Simulation summary

Compound, Space group, Case, Theory, Remark, Result, experiment
elpasolite Cs₂NaInF₆, -, -, DFT-PBEsol, without LO-TO splitting, ω_max(Γ) 474 cm⁻¹, -
hcp zinc, P6₃/mmc, -, DFT-PBEsol, -, K_0 84 GPa, "bulk modulus 59.8 GPa (hcp, isothermal)"
Sn2Ge, Fm-3m, -, DFT-PBE, -, electronic density of states near the Fermi level (within about 0.2 eV) 0.402 states/eV per atom; average Fermi velocity 9.003 10⁵ m/s, -
magnesium germanium nitride, R3m, -, PET-MAD-S 1.6 (machine-learned potential), without LO-TO splitting, ω_max(Γ) 854 cm⁻¹, -
Hf₂ZrC₂N, P-3m1, -, DFT-PBE, -, electronic density of states near the Fermi level (within about 0.2 eV) 0.167 states/eV per atom, -
C15 TaV₂, -, +3% biaxial strain in the (001) plane, PW91, -, volume per atom 15.5 Å³ per atom, unstrained TaV2 (Fd-3m): volume 15.29 Å³/atom (diffraction)
antifluorite beryllium carbide, -, -0.8% uniaxial strain along [111], DFT-PBEsol, -, shear modulus (VRH average) 241.8 GPa; Young's modulus E in the Hill approximation 525.3 GPa; energy difference ΔE with respect to the unstrained lattice 0.814 meV/atom; uniaxial tensile stress (negative in compression) -3.949 GPa; VRH Poisson's ratio 0.086, "unstrained Be2C (Fm-3m): Young's modulus 310 GPa (fibre or wire, along its axis), Poisson's ratio 0.1"
Tl₂CdCl₄, I4/mmm, -, DFT-r2SCAN, doubtful, direction-averaged hole mass m_h (harmonic mean) 0.787 m_e, -
GaAlN₂, P3m1, +1% biaxial strain in the (0001) plane, rSCAN, -, energy difference ΔE with respect to the unstrained lattice 2.971 meV/atom; average in-plane stress (σ_xx + σ_yy)/2 (tensile > 0) 4.618 GPa, -
beta-lithium aluminide, Fd-3m, -, DFT-PBEsol, -, cell length a 6.320 Å; mass density 1.785 g/cm3; average nearest-neighbour interatomic distance 2.736 Å, "a = 6.38 Å (δ (B32)), density 1.725 g/cm³ (δ, cubic)"
GaBP₂, P3m1, -, MACE-MPA-0+D3(BJ) (machine-learned potential), -, lowest Γ-point phonon frequency excluding acoustic modes (imaginary reported as negative) 121.7 cm⁻¹, -
C15 LaRu₂, -, -, PET-OMAD-S (machine-learned potential), -, volume per atom 18.4 Å³ per atom, volume 19.05 Å³/atom (diffraction)